Calculated properties

With PET-OMat-S (machine-learned potential), we obtain for Al$_{10}$CoMo [#148] a modulus of rigidity (Hill average) of 60.23 GPa, a Young's modulus E in the Hill approximation of 153.8 GPa, a C$_{11}$ of 184.3 GPa, a C$_{12}$ of 64.95 GPa, a C$_{13}$ of 78.60 GPa and a C$_{33}$ of 230.2 GPa.
With MACE-MPA-0 (machine-learned potential), we obtain for Al$_{3}$N$_{7}$Sc$_{4}$ [#160] a modulus of rigidity (Hill average) of 141.1 GPa, a Young's modulus E in the Hill approximation of 348.7 GPa, a relative energy vs. the R$\bar{3}$m ordering with 29% heteroatomic pairs of -3.516 meV atom⁻¹, a Hill-averaged Poisson ratio of 0.235, a longitudinal wave speed c$_{L}$ in a polycrystal of 9.903 km s⁻¹ and a polycrystalline transverse sound velocity of 5.825 km s⁻¹.
As measured, AlCo2Fe (Fm-3m) has a saturation moment per atom of 1.35 μB (polycrystal, 4.2 K, SQUID magnetometry). Calculations on AlCo$_{2}$Fe [#65] with SCAN yield a net magnetization of 1.27 Bohr magnetons per atom.
With PET-OMAD-S (machine-learned potential), we obtain for LiSbSe$_{2}$ [#8] (under biaxial strain of +3% in the (001) plane) a volume of 24.0 Å3/atom.